DFT results

crystal	space group	system	measured	functional	remark	result
zirconium ditelluride	P-3m1, trigonal	2D sheet, 2-layer stack	-	PBE+D3(BJ)	-	cleavage energy E_cl 0.59 J/m^2
LaGeSi(100) slab	I-4m2, tetragonal	film 6.4 angstroms in thickness	-	SevenNet-l3i5 (machine-learned potential)	-	E_surf 0.72 J/m^2
Ga6P3Sb2As	C2, monoclinic	-	-	r2SCAN meta-GGA	-	lattice parameter a 12.79 Å; b 5.701 Å; c-axis lattice parameter 8.094 Å; mass density 4.925 g/cc; mean distance to the closest neighbouring atom 2.437 Å; angle between the a and c axes of the conventional cell 108.6 °
RuCo6(001) slab	C2/m, monoclinic	film 5.5 angstroms in thickness	-	DFT (PBEsol)	-	DOS within ~0.2 eV of E_F 1.632 states/eV per atom; DOS spin polarization near E_F -37.68 %; maximum site-projected spin moment 1.775 Bohr magnetons
ordered In0.5Ga0.5S	R3m, rhombohedral	-	-	rev-vdW-DF2	-	lowest q = 0 optical phonon frequency ν_opt (minus sign if imaginary) 58.39 1/cm
Mg2SiGeO6	Cm	neutral F interstitial, 30-atom cell	-	DFT (PBEsol)	-	total magnetic moment per cell 1 Bohr magnetons; maximum site-projected spin moment 0.258 Bohr magnetons
ordered GeS0.25Se0.75	Pm, monoclinic	-	-	rVV10	doubtful	effective mass of electrons 0.30 m0
Ni3Sn2Bi2(001) slab	C2/m, monoclinic	film 5.2 angstroms in thickness	-	vdW-DF	doubtful	WF 4.07 eV
CrPtTe4	P-3m1	(10-10) surface, 6.9 Å film	-	DFT (PBEsol)	-	DOS within ~0.2 eV of E_F 0.546 states/eV per atom; DOS spin polarization near E_F 5.87 %; maximum site-projected spin moment 2.689 Bohr magnetons
Li6ZnGa2	C2/m, monoclinic	-	-	DFT (PBEsol)	-	mass density 2.615 g/cc; mean distance to the closest neighbouring atom 2.586 Å; lattice parameter a 7.864 Å; b 4.552 Å; c-axis lattice parameter 9.174 Å; angle between the a and c axes of the conventional cell 107.6 °
rutile vanadium dioxide(100) slab	-	film 9.1 angstroms in thickness	-	DFT-LDA	-	DOS within ~0.2 eV of E_F 0.440 states/eV per atom; DOS spin polarization near E_F 79.19 %; maximum site-projected spin moment 1.472 Bohr magnetons
fcc iridium	Fm-3m, cubic	-	volume 14.15 Å³/atom (diffraction)	DFT (PBEsol)	-	atomic volume 14.1 Å^3/atom
ordered ZnS0.8Se0.2	R3m, rhombohedral	-	-	PET-OMat-S (machine-learned potential)	-	enthalpy of formation -0.79 eV per atom
ordered Mn3Si0.75Ge0.25	Pm-3m, cubic	-	-	r2SCAN meta-GGA	-	DOS within ~0.4 eV of E_F 0.637 states/eV per atom; DOS spin polarization near E_F 30.21 %; maximum site-projected spin moment 3.176 Bohr magnetons
NiAs-type CrSb	P63/mmc	-	ordered moment 2.7 μB (hexagonal, for Cr, neutron diffraction)	DFT (PBE)	-	DOS within ~0.4 eV of E_F 0.573 states/eV per atom; DOS spin polarization near E_F 33.89 %; maximum site-projected spin moment 2.843 Bohr magnetons
PbSnSTe	R3m, rhombohedral	-	-	DFT (PBE)	-	lattice parameter a 4.388 Å; c-axis lattice parameter 21.60 Å
Nb2CN(100) slab	C2/m, monoclinic	film 13.4 angstroms in thickness	-	r2SCAN+rVV10	doubtful: it includes the strain energy of another functional's geometry	E_surf 1.69 J/m^2
ordered Ga0.75Al0.25As0.75Sb0.25(010) slab	Cm, monoclinic	film 4.1 angstroms in thickness	-	vdW-DF	-	VBM depth below vacuum 5.10 eV
RuIr	-	(0001) film, about 9 Å thick ({0001} on the underlying hexagonal axes), with Co for the outermost Ir	-	DFT (PBEsol)	-	WF 4.73 eV
boron thiophosphate	I222, orthorhombic	Ge at the P position (GeP), biaxial ε_∥ = +2.4% on (001), 16.7% Ge	-	DFT-LDA	doubtful	total magnetic moment per cell 0.000 Bohr magnetons; maximum site-projected spin moment 0.000 Bohr magnetons
NbV2C3	Immm, orthorhombic	-	-	DFT (PBE)	-	atomic volume 9.9 Å^3/atom
TaWO4(010) slab	Cmmm, orthorhombic	film 14.2 angstroms in thickness	-	PW91	-	WF 5.07 eV
ordered GaP0.2As0.8	Cm, monoclinic	neutral As vacancy (VAs) (site 1 of 4), 30-atom supercell	-	r2SCAN meta-GGA	doubtful	total magnetic moment per cell 0.331 Bohr magnetons; maximum site-projected spin moment 0.047 Bohr magnetons
alpha-quartz SiO2	P3121	-	volume 12.55 Å³/atom (diffraction)	PET-MAD-S 1.6 (machine-learned potential)	-	atomic volume 12.6 Å^3/atom